## ReTcB4 (110) surface (Pmm2, #25)
DFT (r2SCAN) results
surface energy: 2.61 J/m2

## Cu6HfTaTe7I (R3m, #160)
DFT (r2SCAN) results
formation energy: -0.39 eV/atom

## PrCuO2 (R-3m, #166)
r2SCAN+rVV10, harmonic results
lowest optical phonon at Γ (negative if imaginary) by r2SCAN: 114 cm⁻¹
highest phonon at Γ without the LO shift by r2SCAN: 671 cm⁻¹
lowest phonon among the waves that double the cell (negative if imaginary) by r2SCAN: -23 cm⁻¹
most imaginary phonon (negative, or 0 if there is none) by r2SCAN: -23 cm⁻¹
top of the phonon spectrum by r2SCAN: 728 cm⁻¹

## SrSn3S4 (R3, #146)
r2SCANh results
electronic permittivity: 7.49
lowest optical vibration at Γ: 59 cm⁻¹
highest vibration at Γ, with the longitudinal shift: 305 cm⁻¹

## orthorhombic CrVO4 (Cmcm)
DFT (r2SCAN) results
density: 4.04 g/cm³
energy above competing phases: -4 meV/atom
cohesive energy: 5.75 eV/atom

## Cs2KBiF6 (Fm-3m)
r2SCAN+rVV10 results
volume: 21.5 Å³/atom
experiment: volume 21.83 Å³/atom (diffraction)

## potassium thiogallate (C2/c, #15)
Meep, on r2SCAN with the gap of HSE06 results
wire-grid extinction ratio at 193 nm: 38.0 dB
wire-grid transmittance at 193 nm: 21 %

## SrAg6Al4Ge2O12 (C2/m), compare: mixture
DFT (PBEsol) results
volume in PBEsol: 12.34 Å³ per atom
formation energy in PBEsol: -1.934 eV per atom